Simulation summary

BaAuSn₃ [I4mm, No. 107] by r2SCAN+rVV10 → formation energy -0.59 eV/atom
Co₄Pd₅ [I4/mmm, No. 139] by MACE-MPA-0 (machine-learned potential) → VRH shear modulus G 69.74 GPa, Young's modulus E in the Hill approximation 184.5 GPa, stiffness matrix element C11 271.4 GPa, stiffness matrix element C12 87.14 GPa, stiffness matrix element C13 156.4 GPa, stiffness matrix element C33 223.1 GPa
Cu₂B₂Te₃S [C2, No. 5] by PET-OMat-S (machine-learned potential) → softest optical mode frequency at q = 0 (negative if unstable) 55.98 1/cm
SrPtGa2Si [I4mm], on the lattice of SrPtAl2Si by DFT-PBEsol → resistivity ρ at 300 K 17.9 uOhm cm
GeSn5C2 [Pmm2] by DFT-PBEsol (remark: without LO-TO splitting) → top zone-centre optical mode 643 1/cm
theta-TaN, ε_biax = +1.5% in the (10-10) plane by PET-MAD-S 1.6 (machine-learned potential) → atomic volume 11.0 Å³/atom [observed: unstrained TaN (P-6m2): volume = 10.78 Å³/atom (diffraction)]
Li₂InAlS₄ [I-4, No. 82] by vdW-DF2 → atomic volume 22.8 Å³/atom
SrIn2H2 [P-3m1] by PBEsol+SOC → density of electronic states g(E) within roughly 0.2 eV on either side of the Fermi level 0.056 states/eV per atom
CaPtP [P-6m2, No. 187] by DFT-PBEsol → atomic volume 19.5 Å³/atom
CaGaAlS₄ [P4/nbm, No. 125] by BLYP → formation energy -1.33 eV/atom
Ca₂AuN [R-3m, No. 166] by hybrid DFT (HSE06) → formation energy -0.74 eV/atom
Ba5In [P4/mmm], -2.4% biaxial strain in the (100) plane by DFT-PBEsol → density of electronic states g(E) within roughly 0.2 eV on either side of the Fermi level 1.506 states/eV per atom, E_strained − E_unstrained 4.681 meV/atom, mean biaxial stress (tension positive) -0.607 GPa
ZnN6 [P21/c], +1% biaxial strain in the (100) plane by r2SCAN+D3(BJ) (remark: doubtful: the differences between the cells may be largely numerical noise or rounding; without LO-TO splitting) → top zone-centre optical mode 2281 1/cm
InGa2PSb2 [P3m1], at 2 GPa by hybrid DFT (HSE06) → computed electronic band gap 0.00 eV
CsRbAsBr₅ [Imm2, No. 44] by r2SCAN+D3(BJ) → average ε∞ 3.328, n_avg (long-wavelength limit, mean over directions) 1.824
Hf3ZrMo2N6 [P-6m2] by DFT-PBEsol → stiffness matrix element C33 498.1 GPa, stiffness matrix element C44 76.75 GPa, VRH Poisson's ratio 0.330, polycrystalline longitudinal sound velocity 6.241 km/s, transverse wave speed cT in a polycrystalline solid 3.142 km/s, Debye temperature from elastic wave velocities 473.1 K
Rb2NaLiZn2O4 [Cm] by hybrid DFT (HSE06) (remark: doubtful: it includes the strain energy of another functional's geometry) → mixing energy relative to RbLiZnO₂ and RbNaZnO₂ in the C2/m structure 13.59 meV/atom
SnGe₄ [Imma, No. 74] by DFT (r2SCAN) → first-shell Sn bond distance (max.) 2.615 Å
Li₂CdSiSe₄ [I-42m, No. 121] by PET-OMAD-S (machine-learned potential) → bulk modulus K 37 GPa
LuTiNO₂ [I2₁2₁2₁, No. 24], cell parameters taken from LaTiNO₂ by hybrid DFT (HSE06) → computed lowest direct band-gap energy E_dir 2.764 eV
GeSi3 [P2/m], -1% biaxial strain in the (010) plane by DFT (r2SCAN) → atomic volume 20.4 Å³/atom
Co₃NiCu₈ [P-3m1, No. 164] by DFT (r2SCAN) → formation energy 0.08 eV/atom
In₃AlAs₂Sb₂ [P3m1, No. 156] by GAM (remark: without LO-TO splitting) → top zone-centre optical mode 308 1/cm
Ti4IrAu [P4/mmm], on the lattice of Ti4IrCu by DFT-PBEsol (remark: without LO-TO splitting) → top zone-centre optical mode 356 1/cm